First-principles data

[r2SCAN meta-GGA] Ga2S3 [P6122, no. 178]: linear pressure coefficient of Eg = 117 meV/GPa, theoretical ∂Eg/∂(ln V) = -4.50 eV, theoretical volume deformation potential of the minimum direct band gap = -4.50 eV, bulk modulus of elasticity = 38.5 GPa; vs measured: Ga2S3 (Cc): bulk modulus = 47 GPa (powder, high-pressure X-ray diffraction)
[r2SCAN+rVV10] C5H9LuN2O8 [C2221, no. 20]: mean atoms-in-molecules (AIM) basin volume for N = 17.2 Å^3, mean atoms-in-molecules (AIM) basin volume for H = 4.5 Å^3, mean atoms-in-molecules (AIM) basin volume for Lu = 11.4 Å^3, mean atoms-in-molecules (AIM) basin volume for C = 6.4 Å^3, mean atoms-in-molecules (AIM) basin volume for O = 15.0 Å^3
[r2SCAN meta-GGA] AcCuOS [P4/nmm, no. 129]: bulk modulus B0 = 85 GPa
[r2SCAN meta-GGA] PbPaF6 [Fm-3m]: occupation n_5f per Pa atom = 1.7, centroid of the occupied Pa 5f PDOS (E_VBM = 0) = -2.50 eV, occupation n_2p per F atom = 5.5, centroid of the occupied F 2p PDOS (E_VBM = 0) = -6.52 eV
[r2SCAN meta-GGA] Ac2ScInS6 [P21/c, no. 14]: mean atoms-in-molecules (AIM) basin volume for Sc = 10.1 Å^3, mean atoms-in-molecules (AIM) basin volume for In = 14.7 Å^3, mean atoms-in-molecules (AIM) basin volume for Ac = 24.2 Å^3, mean atoms-in-molecules (AIM) basin volume for S = 28.4 Å^3
[r2SCAN+rVV10] C6H10Cl4CuN8 [P21/c, no. 14]: effective mass of electrons = 8.60 m_0
[r2SCAN meta-GGA] SrCaLaSbO6 [P-1, no. 2]: mean atoms-in-molecules (AIM) basin volume for Sr = 16.4 Å^3, mean atoms-in-molecules (AIM) basin volume for Ca = 12.7 Å^3, mean atoms-in-molecules (AIM) basin volume for La = 18.2 Å^3, mean atoms-in-molecules (AIM) basin volume for Sb = 9.0 Å^3, mean atoms-in-molecules (AIM) basin volume for O = 14.9 Å^3
[r2SCAN meta-GGA] Cs2NaTl3Cl6 [C2/m, no. 12]: electronic band gap at the r2SCAN level without SOC = 3.78 eV